r²SCAN predicts that NiAs-type niobium monosulfide (+2% uniaxial strain along [1-100]) (remark: without LO-TO splitting) has a highest zone-center phonon frequency of 375 cm⁻¹. r²SCAN gives K₂TeSe₃ in Cc, No. 9 (remark: doubtful: it relaxed to a cell whose proportions differ from the given one's by over 8%) a transverse speed of sound in a polycrystal of 1.434 km/s and an elastic Debye temperature of 144.7 K. HSE gives MgVGe in P4/nmm a volume of 16.5 Å³ per atom. SevenNet-0 (machine-learned potential) gives MnRu₂Sn in Fm3̄m, No. 225 (remark: not the ground state; without LO-TO splitting) a highest zone-center phonon frequency of 192 cm⁻¹. GGA-PBEsol predicts that Ag₂Al₂STeSe₂ in C2, No. 5 has a volume of 24.5 Å³ per atom. r²SCAN predicts that RbLi₂PBr₆ in R3̄, No. 148 has a formation energy of -1.31 eV per atom. When MnAu2 (I4/mmm) is measured, the ordered moment is 3.5 μB (for Mn). WC gives MnAu2 in I4/mmm a density of states within about 0.2 eV of the Fermi level of 0.328 states/eV per atom, a spin polarisation near the Fermi level of -4.57 % and a largest spin moment on one atom of 3.876 μB. r²SCAN+D3(BJ) gives YCa₂SbO₆ in R3, No. 146 a static dielectric constant of 13.5. GGA-PBEsol predicts that ZrPtCu₂ in P4/mmm, No. 123 has a formation energy of -0.29 eV per atom. GGA-PBEsol predicts that Y₂NS in R3m, No. 160 has a formation energy of -1.95 eV per atom. DSH gives cadmium(II) sulfate in Cmcm, No. 63 (on the lattice of MgSO4) a computed smallest direct gap of 8.496 eV. r²SCAN gives Ca₂La₂AlGa₃Si₄ in Cm, No. 8 a formation energy of -0.62 eV per atom.